Simulation summary

compound & symmetry & system & experimental value & method & remark & result \\
\hline
Zn$_{2}$InGa & P4/mmm & - & - & r2SCAN & doubtful & average Fermi velocity 11.56 10⁵ m/s \\
WH & P6$_{3}$/mmc & -4.5% (0001) biaxial strain & - & MACE-MPA-0 (machine-learned potential) & - & lowest optical-branch frequency at the BZ center (negative for an imaginary mode) 107.0 1/cm \\
Sr$_{2}$CoAuN & P4/mmm & - & - & HSE06 & - & density of states N(E) averaged over approximately E$_{F}$ ± 0.2 eV 0.388 states/eV per atom; Hill-averaged shear modulus G$_{H}$ 39.99 GPa; E$_{VRH}$ 101.5 GPa; elastic stiffness constant C$_{11}$ 122.3 GPa; elastic stiffness constant C$_{12}$ 28.25 GPa; elastic stiffness constant C$_{13}$ 30.40 GPa \\
NaSnAlF$_{6}$ & P1 & - & - & PBEsol & - & theoretical density 3.624 g/cm³; average nearest-neighbour interatomic distance 1.914 Å; lattice parameter b 5.422 Å; cell parameter along the c axis 5.475 Å; avg. NN distance at the Na site (9 neighbors) 2.751 Å \\
PbSn3Te4 & Cmmm & - & - & r2SCAN & - & ΔE$_{f}$ -0.3 eV/atom \\
Ga$_{2}$AlPAs$_{2}$ & P3m1 & - & - & r2SCAN & - & unit-cell edge length a 3.959 Å; cell parameter along the c axis 9.698 Å; theoretical density 4.379 g/cm³; average nearest-neighbour interatomic distance 2.409 Å; shortest Ga nearest-neighbour distance 2.372 Å; distance from gallium to the furthest atom in its first coordination sphere 2.446 Å \\
BaCa$_{3}$CdTe$_{5}$ & Cm & - & - & r2SCAN & without LO-TO splitting & highest Γ-point phonon frequency 197 1/cm \\
Cs$_{2}$NaNbSe$_{4}$ & I$\bar{4}$2m & - & - & PBEsol & - & ΔE$_{f}$ -1.0 eV/atom \\
Ga$_{3}$BN$_{3}$As & P3m1 & - & - & HSE06 & without LO-TO splitting & highest Γ-point phonon frequency 937 1/cm \\
Y3IrCu2Al3 & P-62m & - & - & PET-OMat-S (machine-learned potential) & - & elastic stiffness constant C$_{44}$ 44.19 GPa; Voigt-Reuss-Hill Poisson ratio ν$_{VRH}$ 0.338; polycrystalline longitudinal sound velocity 4.479 km/s; v$_{t}$ (polycrystal) 2.216 km/s; Debye temperature (elastic) 275.5 K \\
W$_{2}$Se$_{3}$Te & P$\bar{6}$m2 & - & - & rVV10 & - & bulk modulus B 49 GPa \\
MgZn3S2Te2 & C2 & -1.6% uniaxial strain along [100] & - & PET-OMat-S (machine-learned potential) & - & cell volume per atom 25 Å3/atom \\
Cs$_{4}$Au$_{2}$BiSb & Amm2 & - & - & LDA & - & ΔE$_{f}$ -0.5 eV/atom \\
Au$_{2}$ZnSiS$_{4}$ & I$\bar{4}$ & - & - & HSE06 & - & theoretical density 6.209 g/cm³; average nearest-neighbour interatomic distance 2.264 Å; unit-cell edge length a 5.600 Å; cell parameter along the c axis 10.50 Å; avg. NN distance at the S site (4 neighbors) 2.385 Å \\
RbLiMgS$_{2}$ & I$\bar{4}$m2 & - & - & MACE-MPA-0+D3(BJ) (machine-learned potential) & - & cell volume per atom 23 Å3/atom \\
Cu$_{2}$Ga$_{2}$Se$_{3}$S & C2 & - & - & r2SCAN+rVV10 & - & cell volume per atom 21 Å3/atom \\
Ti$_{2}$RhPtPb$_{2}$ & P$\bar{6}$m2 & - & - & PET-OMat-S (machine-learned potential) & without LO-TO splitting & highest Γ-point phonon frequency 195 1/cm \\
Zn$_{3}$HgS$_{3}$Se & Pm & - & - & PBEsol & doubtful & average high-frequency dielectric constant 7.451; n$_{avg}$ (long-wavelength limit, mean over directions) 2.730 \\
rhombohedral Bi & - & +0.8% (11$\bar{2}$0) biaxial strain & unstrained Bi (R-3m): volume 35.39 Å³/atom (diffraction) & mBEEF & - & cell volume per atom 35 Å3/atom \\
rock-salt TiN & - & -2% (111) biaxial strain & - & r2SCAN & - & density of states N(E) averaged over approximately E$_{F}$ ± 0.2 eV 0.393 states/eV per atom; average Fermi velocity 7.419 10⁵ m/s; elastic strain energy 14.41 meV per atom; average in-plane stress (tensile positive) -12.78 GPa \\
CuGaCl4 & I-4 & -1% biaxial strain in the (001) plane & - & r2SCAN & - & static dielectric constant ε$_{0}$ 5 \\
MoPt$_{2}$ & Immm & [010] axis strained uniaxially by -1% & - & MEAM (force field) & without LO-TO splitting & highest Γ-point phonon frequency 212 1/cm \\
MoPd$_{6}$Zn & P4/mmm & - & - & PBEsol & - & elastic stiffness constant C$_{33}$ 277.9 GPa; elastic stiffness constant C$_{44}$ 113.3 GPa; Voigt-Reuss-Hill Poisson ratio ν$_{VRH}$ 0.312; polycrystalline longitudinal sound velocity 5.315 km/s; v$_{t}$ (polycrystal) 2.777 km/s; Debye temperature (elastic) 380.3 K \\
C15 TiCo$_{2}$ & Fd$\bar{3}$m & - & - & HSE06 & - & lowest optical-branch frequency at the BZ center (negative for an imaginary mode) -77.60 1/cm \\
RuAs$_{4}$ & P$\bar{1}$ & - & - & r2SCAN & - & cell volume per atom 19 Å3/atom \\
Cd$_{2}$Zn$_{2}$S$_{3}$Te & R3m & -1% (0001) biaxial strain & - & PBEsol & - & elastic strain energy 1.495 meV per atom; average in-plane stress (tensile positive) -1.016 GPa \\
Cu2CdSiS4 & Pmn21 & - & a = 7.609, b = 6.481, c = 6.249 Å (single crystal, 296 K, single-crystal XRD, on the paper's own axes), density 4.27 g/cm³ (orthorhombic, X-ray density) & r2SCAN & - & unit-cell edge length a 7.611 Å; lattice parameter b 6.440 Å; cell parameter along the c axis 6.239 Å; theoretical density 4.299 g/cm³; average nearest-neighbour interatomic distance 2.231 Å; shortest Cd nearest-neighbour distance 2.537 Å \\
Na$_{2}$LaTlI$_{6}$ & R3 & at a pressure of 3 GPa & - & r2SCAN+D4 & - & static dielectric constant ε$_{0}$ 8 \\
CuLa$_{2}$N$_{2}$ & I4/mmm & - & - & r2SCAN & - & 300 K lattice-scattering resistivity in the basal plane 20.86 μΩ·cm; phonon-limited resistivity along the c axis at 300 K 26.57 μΩ·cm; electron-phonon mass enhancement parameter λ 0.317; electron MFP at 300 K 8.893 nm \\
CdSnP$_{2}$ & I$\bar{4}$2d & cell parameters taken from CdGeP$_{2}$ & unstrained CdSnP2 (chalcopyrite, I-42d): band gap 1.17 eV & B1WC & - & theoretical E$_{g}$ (direct) 1.708 eV \\
TiNb$_{2}$Al$_{9}$ & Fmmm & at a pressure of 10 GPa & - & optPBE-vdW & - & density of states N(E) averaged over approximately E$_{F}$ ± 0.4 eV 0.276 states/eV per atom \\
Co4Ni3Pt3Cu2 & I4/mmm & - & - & r2SCAN & - & ΔE$_{f}$ -0.1 eV/atom \\